Calculated properties

Crystal  Symmetry  System  experiment  Functional  Volume [Å³/atom]
Sm$_6$Zn$_2$CuAl$_3$  Cmmm  -  -  GGA-PBEsol  24
ordered PdNiGe$_{0.5}$Si$_{0.5}$  P4mm  -  -  HSE  13
VW  Fd-3m  -  -  PET-OMAD-S (machine-learned potential)  14
rhombohedral graphite (C)  R-3m  -  volume = 8.74 Å³/atom (diffraction)  LDA  9
pyrite-type SiO2  Pa-3  at 1.5 GPa  SiO2 (P3221) at ambient pressure: volume = 12.55 Å³/atom (diffraction)  r²SCAN  7
ordered Cs$_{0.4}$Li$_{0.6}$I  C2/m  under an applied pressure of 2 GPa  -  PET-MAD-S 1.6 (machine-learned potential)  35
Sc$_2$Bi$_3$Sb$_3$S$_{12}$  R3  -  -  SOGGA  25
CrRh$_2$  P6$_3$/mmc  (11-20) biaxial strain, ε = +2%  -  r2SCAN+rVV10  13
CuO  P42/mmc  +1.5% biaxial strain in the (100) plane  unstrained CuO (C2/c): volume = 10.11 Å³/atom (diffraction)  r2SCAN+rVV10  11
Rb2ZnGeTe4  I-42m  -  -  HSE  35
VRh$_3$Ga$_2$  P4/mmm  -  -  r²SCAN  13
NiAs-type SnCu  -  -  volume = 19.33 Å³/atom (diffraction)  PET-OMat-S (machine-learned potential)  19
Ga$_4$NAs$_3$  Pmm2  -  -  GGA-PBEsol  19
GaCu$_3$  Pm-3m  -  -  HSEsol  12
PdNiO2  R-3m  +1% biaxial strain in the (0001) plane  -  GGA-PBEsol  11
CaLaPdGa  F-43m  -  -  HSEsol  24